TaNbS2Se2, sheet, uniaxially strained by +2% along a shortest lattice vector by DFT (PBE) -> electronic DOS in a window of about ±0.2 eV centered on the Fermi energy 0.515 states/eV per atom
Al2NBr (space group P-6m2) by rVV10 -> electronic DOS in a window of about ±0.2 eV centered on the Fermi energy 0.063 states/eV per atom
Ta2VC3 (space group P-3m1), uniaxial strain ε = -0.8% along [0001] by optB88-vdW -> electronic DOS in a window of about ±0.2 eV centered on the Fermi energy 0.413 states/eV per atom
VCoAg (space group Imm2), +3% biaxial strain in the (001) plane, other dimensions held by LAK (remark: doubtful) -> electronic DOS in a window of about ±0.2 eV centered on the Fermi energy 0.925 states/eV per atom, mean Fermi velocity ⟨v_F⟩ 1.863 10⁵ m/s
perovskite SrVO3, under biaxial strain of -1% in the (110) plane by DFT (PBE) -> electronic DOS in a window of about ±0.2 eV centered on the Fermi energy 0.337 states/eV per atom, E(ε) − E(0) 2.857 meV per atom, mean in-plane normal stress in the tension-positive convention -3.755 GPa
Pd6GeSi2 (space group P-62m) by DFT (PBEsol) -> electronic DOS in a window of about ±0.2 eV centered on the Fermi energy 0.225 states/eV per atom
FeCoB (space group Ima2), +1.5% biaxial strain in the (001) plane by DFT (PBE) -> electronic DOS in a window of about ±0.2 eV centered on the Fermi energy 0.705 states/eV per atom, spin polarization near the Fermi level -23.74 %, highest spin moment of any atom 2.000 μ_B
PdBr2, sheet, using the NiBr2 cell parameters by DFT (PBEsol) -> electronic DOS in a window of about ±0.2 eV centered on the Fermi energy 1.751 states/eV per atom
HgBiO2 (space group P63/mmc) by PBE+D3(BJ) -> electronic DOS in a window of about ±0.2 eV centered on the Fermi energy 0.574 states/eV per atom
TaNb3N4 (space group P3m1) by DFT (PBE) -> electronic DOS in a window of about ±0.2 eV centered on the Fermi energy 0.279 states/eV per atom
RuIrSi4 (space group R-3m) by rSCAN -> electronic DOS in a window of about ±0.2 eV centered on the Fermi energy 0.374 states/eV per atom
Cu (space group Fm-3m) by DFT (PBEsol) -> electronic DOS in a window of about ±0.2 eV centered on the Fermi energy 0.298 states/eV per atom, mean Fermi velocity ⟨v_F⟩ 10.94 10⁵ m/s, Voigt–Reuss–Hill shear modulus 58.44 GPa, Hill-averaged Young's modulus 156.8 GPa, elastic stiffness coefficient c11 205.2 GPa, elastic stiffness coefficient c12 145.6 GPa; vs experiment: shear modulus = 48.3 GPa (293 K, 99.9% purity), Young's modulus = 120 GPa (fcc), C11 = 168.4 GPa (fcc), C12 = 121 GPa (fcc, single crystal, 298 K)
ZrWN2 (space group P-6m2), at 7.5 GPa by DFT-LDA -> electronic DOS in a window of about ±0.2 eV centered on the Fermi energy 0.257 states/eV per atom
layered perovskite Sr2MoO4 (space group I4/mmm), +3% biaxial strain in the (001) plane by DFT (PBEsol) -> electronic DOS in a window of about ±0.2 eV centered on the Fermi energy 0.531 states/eV per atom, E(ε) − E(0) 21.46 meV per atom, mean in-plane normal stress in the tension-positive convention 7.336 GPa
SnSi2 (space group Fm-3m) by DFT (PBE) -> electronic DOS in a window of about ±0.2 eV centered on the Fermi energy 0.589 states/eV per atom, mean Fermi velocity ⟨v_F⟩ 11.07 10⁵ m/s
CsCl-type LiAu (space group Pm-3m), biaxially strained by +3% in the (111) plane, cell otherwise fixed by DFT (PBEsol) -> electronic DOS in a window of about ±0.2 eV centered on the Fermi energy 0.236 states/eV per atom, mean Fermi velocity ⟨v_F⟩ 11.11 10⁵ m/s, E(ε) − E(0) 12.79 meV per atom, mean in-plane normal stress in the tension-positive convention 4.369 GPa
TiPdAlAs (space group Pmn21) by DFT (PBE) -> electronic DOS in a window of about ±0.2 eV centered on the Fermi energy 0.629 states/eV per atom
Fe2P (space group Fm-3m), using the Ir2P cell parameters by DFT (PBE) -> electronic DOS in a window of about ±0.2 eV centered on the Fermi energy 1.634 states/eV per atom, mean Fermi velocity ⟨v_F⟩ 2.058 10⁵ m/s, spin polarization near the Fermi level -66.02 %, highest spin moment of any atom 1.450 μ_B; vs experiment: unstrained Fe2P (P-62m): ordered moment = 1.7 μB (single crystal, for Fe, 77 K, polarized neutron diffraction at liquid-nitrogen temperature)
Ta2Nb2CN3 (space group I4/mmm), +3% biaxial strain in the (001) plane by DFT-LDA -> electronic DOS in a window of about ±0.2 eV centered on the Fermi energy 0.497 states/eV per atom
Ba2SnPbO6 (space group P4/mmm) by TPSS (remark: doubtful) -> electronic DOS in a window of about ±0.2 eV centered on the Fermi energy 0.040 states/eV per atom
Ni2AsBi (space group P-6m2), biaxially strained by +1.5% in the (0001) plane, cell otherwise fixed by DFT (PBE) -> electronic DOS in a window of about ±0.2 eV centered on the Fermi energy 0.665 states/eV per atom, mean Fermi velocity ⟨v_F⟩ 5.211 10⁵ m/s
TlAuAs2 (space group P4/mmm) by r2SCAN meta-GGA -> electronic DOS in a window of about ±0.2 eV centered on the Fermi energy 0.366 states/eV per atom, mean Fermi velocity ⟨v_F⟩ 8.549 10⁵ m/s
simple cubic BaBiO3 by DFT (PBEsol) -> electronic DOS in a window of about ±0.2 eV centered on the Fermi energy 0.160 states/eV per atom, ΔE relative to C2/m 26.21 meV per atom
hexagonal close-packed Ru, under biaxial strain of -1% in the (0001) plane by DFT (PBEsol) -> electronic DOS in a window of about ±0.2 eV centered on the Fermi energy 0.779 states/eV per atom, mean Fermi velocity ⟨v_F⟩ 6.713 10⁵ m/s, E(ε) − E(0) 6.560 meV per atom, mean in-plane normal stress in the tension-positive convention -7.741 GPa
Ru3Si2 (space group P-6m2) by DFT (PBEsol) -> electronic DOS in a window of about ±0.2 eV centered on the Fermi energy 1.013 states/eV per atom
Ir3Co2Al5 (space group C2/m) by DFT (PBEsol) -> electronic DOS in a window of about ±0.2 eV centered on the Fermi energy 0.401 states/eV per atom, highest spin moment of any atom 0.000 μ_B
TiSi2TaC4 (space group P3m1) by DFT (PBE) -> electronic DOS in a window of about ±0.2 eV centered on the Fermi energy 0.282 states/eV per atom
AuCu3Ge4 (space group P2/m) by DFT (PBE) -> electronic DOS in a window of about ±0.2 eV centered on the Fermi energy 0.342 states/eV per atom
Fe3Si (space group Pm-3n) by DFT (PBEsol) (remark: doubtful) -> electronic DOS in a window of about ±0.2 eV centered on the Fermi energy 0.811 states/eV per atom
W2CoB2 (space group Immm), at 4 GPa by DFT (PBEsol) -> electronic DOS in a window of about ±0.2 eV centered on the Fermi energy 0.471 states/eV per atom
Li2MnCoP2 (space group P-4m2), +0.5% biaxial strain in the (001) plane by r2SCAN+rVV10 -> electronic DOS in a window of about ±0.2 eV centered on the Fermi energy 0.478 states/eV per atom, E(ε) − E(0) 0.423 meV per atom, mean in-plane normal stress in the tension-positive convention 1.006 GPa
Ni3Cu3Sn2 (space group R-3m), at 2.5 GPa by DFT (PBE) -> electronic DOS in a window of about ±0.2 eV centered on the Fermi energy 0.426 states/eV per atom